When HfAg2Br6 (R-3, rhombohedral) is calculated with DFT-HSE06, the calculated least direct gap is 3.74 eV, the calculated band gap with spin-orbit coupling is 3.47 eV and the calculated least direct gap with spin-orbit coupling is 3.70 eV.

When CuAc2P2O (C2/m, monoclinic) is calculated with DFT-HSE06, the calculated least direct gap is 0.61 eV, the calculated band gap with spin-orbit coupling is 0.48 eV and the calculated least direct gap with spin-orbit coupling is 0.61 eV.

We ran DFT-r2SCAN on CuLi2F4 (P4_122, tetragonal) and found that its calculated least direct gap is 1.63 eV.

We ran DFT-r2SCAN on Bi3Li2NaS6 (C2/m, monoclinic) and found that its calculated least direct gap is 1.82 eV and its calculated band gap with spin-orbit coupling is 1.13 eV.

When PtPbCl6 (R-3m, rhombohedral) is calculated with DFT-HSE06, the calculated least direct gap is 2.70 eV, the calculated band gap with spin-orbit coupling is 2.47 eV and the calculated least direct gap with spin-orbit coupling is 2.66 eV.

We ran DFT-HSE06 on CrAgO4 (Cmcm, orthorhombic) and found that its calculated least direct gap is 1.52 eV.

When SnRu4Zr3 (R-3m, rhombohedral) is calculated with DFT-HSE06, the calculated least direct gap is 0.49 eV, the calculated band gap with spin-orbit coupling is 0.47 eV and the calculated least direct gap with spin-orbit coupling is 0.47 eV.

We ran DFT-HSE06 on Sn3MnBr8 (R-3m, rhombohedral) and found that its calculated least direct gap is 3.05 eV and its calculated band gap with spin-orbit coupling is 2.96 eV.

When C18H12CoN2S2 (P21/c) is calculated with DFT-HSE06, the calculated least direct gap is 2.05 eV.

We ran DFT-HSE06 on RhCuLi2O4 (P2/m, monoclinic) and found that its calculated least direct gap is 0.73 eV.

When C12H16Cl2N4Ni (P21/c) is calculated with r2SCAN+rVV10, the calculated least direct gap is 2.95 eV.

We ran DFT-HSE06 on MoZnO4 (C2/m, monoclinic) and found that its calculated least direct gap is 5.03 eV and its calculated band gap with spin-orbit coupling is 4.92 eV. In the lab, MoZnO4 (P2/c) shows an optical gap of 3.17 eV (at an unstated temperature, by optical absorption, on a powder of microcrystals). In the lab, MoZnO4 (wolframite, P2/c) shows a band gap of 3.22 eV.

When YAg3Se3 (R-3) is calculated with DFT-HSE06, the calculated least direct gap is 1.61 eV, the calculated band gap with spin-orbit coupling is 1.49 eV and the calculated least direct gap with spin-orbit coupling is 1.49 eV.

We ran DFT-HSE06 on CuSbF6 (R-3, rhombohedral) and found that its calculated least direct gap is 0.74 eV, its calculated band gap with spin-orbit coupling is 0.72 eV and its calculated least direct gap with spin-orbit coupling is 0.72 eV.

We ran DFT-HSE06 on Nb4Co5As5 (I-4) and found that its calculated least direct gap is 1.89 eV and its calculated band gap with spin-orbit coupling is 1.76 eV.

We ran DFT-HSE06 on Ba3Al2As4 (C2/c) and found that its calculated least direct gap is 1.62 eV and its calculated band gap with spin-orbit coupling is 1.59 eV.